| formula | symmetry | system | method | result | lab value |
|---|---|---|---|---|---|
| YRhOsS<sub>5</sub> | C2/m | - | r²SCAN+rVV10 | density 6.58 g/cm^3; E<sub>hull</sub> (compound itself excluded from the hull) 97 meV per atom; atomization energy per atom 5.33 eV/atom; DOS at E<sub>F</sub> 0.14 per eV per atom | - |
| delafossite CuFeO<sub>2</sub> | - | - | r²SCAN+U | maximum local moment m<sub>max</sub> 4.00 μ_B; volume magnetization μ<sub>0M</sub> 0.00 T; E(lowest non-FM order) − E(FM) -10 meV per magnetic atom | ordered moment = 4.4 μB (for Fe, by neutron diffraction), saturation moment per atom = 1.25 μB (delafossite, rhombohedral, powder, in a saturating field, 8 K, pulsed-field magnetization) |
| LaMgGaTe<sub>4</sub> | I222 | - | r²SCAN+rVV10 | bulk modulus B 39 GPa | - |
| Fe<sub>3</sub>Cu<sub>5</sub> | P2<sub>1</sub>/m | - | r²SCAN | density 8.69 g/cm^3; E<sub>hull</sub> (compound itself excluded from the hull) 23 meV per atom; atomization energy per atom 4.16 eV/atom; DOS at E<sub>F</sub> 0.48 per eV per atom | - |
| TiTcO<sub>4</sub> | C2/m | - | r²SCAN | ΔE<sub>f</sub> -2.5 eV/atom | - |
| Ba<sub>3</sub>LaNb<sub>3</sub>O<sub>12</sub> | P-1 | - | r²SCAN | density 6.27 g/cm^3; atomization energy per atom 6.61 eV/atom | - |
| Mo<sub>2</sub>Fe<sub>3</sub>Si | P4<sub>3</sub>32 | (210) surface | r²SCAN | surface formation energy 2.8 J/m² | - |
| CaHf<sub>2</sub>O<sub>5</sub> | P2<sub>1</sub>/c | - | r²SCAN | ΔE<sub>f</sub> -3.7 eV/atom | - |